Calculated properties

| formula | symmetry | system | method | remark | calculated band gap [eV] | experimental value |
|---|---|---|---|---|---|---|
| RbCdAsF6 | P312, #149 | - | r2SCANh | - | 5.42 | - |
| TiPt2In | P4/mmm, #123 | - | HSE | - | 0.00 | - |
| HgSn | Pm-3m | - | HSE | - | 0.00 | HgSn (phase not stated): band gap 0 eV (a metal, no gap) |
| SrO2 | C2/c, #15 | 10 GPa | DD-RSH-CAM | - | 6.52 | - |
| ordered Sc0.5Al0.5N | P4/nmm, #129 | 4.5 GPa | GLLB-SC | - | 1.56 | - |
| SrAgGe3 | I4mm, #107 | - | HISS | - | 0.00 | - |
| Pt2Ge2TeS | P21, #4 | - | PBEsol0 | - | 1.32 | - |
| Lu2IrNi3 | R-3m, #166 | with the lattice vectors of Sc2IrNi3 | r²SCAN | - | 0.00 | - |
| TiSnSe4 | P2221, #17 | - | SOGGA | - | 0.63 | - |
| WO2 | I4/mmm, #139 | - | HSE | - | 0.00 | - |
| In3Al2NP4 | Imm2, #44 | - | HSE | - | 0.87 | - |
| Cu3In2ScO6 | C2/m | - | HSE | - | 2.41 | - |
| Zn2TiSnO6 | R3, #146 | - | r²SCAN | - | 3.13 | - |
| Pd2AuZn3 | P4/mmm, #123 | - | AM05 | - | 0.00 | - |
| FrYTe2 | P63/mmc, #194 | with the lattice vectors of FrScTe2 | HSE12s | - | 1.66 | - |
| TaNb3C2As2 | P3m1 | on the lattice of TaNb3C2P2 | WC | - | 0.00 | - |
| zircon-type ScVO4 | - | 2 GPa | r²SCAN | - | 3.03 | ScVO4 (I41/amd) at ambient pressure: optical gap 3.49 eV (77 K, lowest band of the luminescence excitation spectrum) |
| IrPd3 | I4/mmm | - | SOGGA | - | 0.00 | - |
| CaAg2SiSeS3 | P1, #1 | - | HSE | - | 1.58 | - |
| CaPdAs2O6 | R3, #146 | - | WC | - | 0.97 | - |
| LaTi2MgC | P4/mmm, #123 | - | PBEsol+DMFT | - | 0.00 | - |
| Cu2ZnGeTe4 | I-4 | - | HSE | - | 0.69 | - |
| AlBiO4 | Cmmm, #65 | - | DFT-LDA | doubtful: the gap is so narrow that the bands may be crossed or inverted | 0.10 | - |
| ordered Ba0.5Ca1.5Ag | P4mm, #99 | - | MS-B86bl | - | 0.00 | - |
| NbWMo2 | F-43m, #216 | - | HSE | - | 0.00 | - |
| wurtzite CdS | P63mc, #186 | +1.5% (0001) biaxial strain | HSE | - | 2.16 | unstrained CdS (greenockite, P63mc): band gap 2.4 eV |
| V3Mo2 | I4/mmm | on the lattice of Ti3Mo2 | r2SCAN+D3(BJ) | - | 0.00 | - |
| ordered KI0.25Cl1.75 | P1, #1 | - | MS0 | - | 2.40 | - |
| TiZn2Sb | I-4m2, #119 | - | rSCAN | - | 0.00 | - |
| alpha-TiPd | - | +2.4% (100) biaxial strain | HSE12 | - | 0.00 | - |
| CaCdZnTe2Se | C2, #5 | - | GGA-PBEsol | - | 1.06 | - |
| Ca4P2ClI | R-3m | - | r2SCAN+D3(BJ)-ATM | - | 1.86 | - |